Calculated properties

Compound & Symmetry & System & Functional & Remark & Result & observed \\
\hline
ZrOsSi & P-62m & - & DFT (PBEsol) & without LO-TO splitting & ω$_{max}$(Γ) 416 cm^-1 & - \\
ScTi & P-6m2 & 1:1 superlattice & SevenNet-l3i5 (machine-learned potential) & - & bulk modulus K 92 GPa & - \\
Ag$_4$CuAu$_3$Sb$_4$ & I-42m & - & r2SCAN meta-GGA & - & average volume per atom 20.8 Å³ per atom & - \\
HfAuZn$_2$ & Immm & - & HSE06 hybrid DFT & - & near-Fermi-level density of states (DOS, window half-width ≈ 0.4 eV) 0.387 states/eV per atom; max. Γ phonon freq. (computed cell) 200.9 cm^-1 & - \\
PbSc$_2$RuO$_6$ & R3 & - & DFT (PBEsol) & without LO-TO splitting & ω$_{max}$(Γ) 618 cm^-1 & - \\
C40 vanadium disilicide & P6$_4$22 & - & HSE06 hybrid DFT & - & near-Fermi-level density of states (DOS, window half-width ≈ 0.2 eV) 0.360 states/eV per atom & - \\
GaRhF$_6$ & R-3 & - & r2SCAN meta-GGA & - & total (electronic + ionic) dielectric constant 5.5 & - \\
fergusonite LaNbO4 & C2/c & -2% biaxial strain in the (010) plane & r2SCAN meta-GGA & without LO-TO splitting & ω$_{max}$(Γ) 813 cm^-1 & LaNbO4 (C2/c): highest zone-centre phonon 803 cm⁻¹ (at room temperature, by Raman spectroscopy, on a polycrystal) \\